Computed values

## ordered W0.5Mo0.5 (010) (space group #65), 9.0 Å slab
EAM (force field) results
surface energy γ: 2.36 J m-2

## Nb2CS2 (space group R-3m), sheet, 1 layer
DFT (LDA) results
calculated energy band gap: 0.00 eV
experimental value: bulk Nb2CS2 (MXene): band gap = 0 eV (a metal, no gap)

## Ti3WTe6S2, nanosheet
DFT (r2SCAN) results
remark: doubtful: it includes the strain energy of another functional's geometry
ΔE_mix vs. isostructural 2D W2Te3S and 2D Ti2Te3S: 22.97 meV atom⁻¹

## ordered Hf0.5Zr0.5O2 (010) (space group #7), 5.0 Å slab
HSE06@PBE results
calculated energy band gap: 5.19 eV

## Sb2Se3 (space group Pnma), sheet, 1 layer
r²SCAN+D3(BJ) results
electron affinity (EA): 4.29 eV
experimental value: Sb2Se3 (Pnma): electron affinity = 4.15 eV

## LuInGaAlO6 (space group #8)
PBE+D3(BJ) results
remark: doubtful: it includes the strain energy of another functional's geometry
formation energy from the elements: -2.46 eV atom⁻¹

## ordered Sn0.5Si0.5 (100) (space group #51), slab thickness 6.4 Å, H-passivated
DFT (PBEsol) results
calculated energy band gap: 0.00 eV

## titanium (space group #63)
DFT (PBE) results
density of states within about 0.4 eV of the Fermi energy: 1.257 states/eV per atom
direction-averaged Drude plasma frequency: 3.841 eV
product of resistivity and electron mean free path, averaged over directions: 11.54 10⁻¹⁶ Ω m²
experimental value: Ti (P63/mmc): plasma energy = 2.52 eV (Drude fit by eye to infrared optical constants)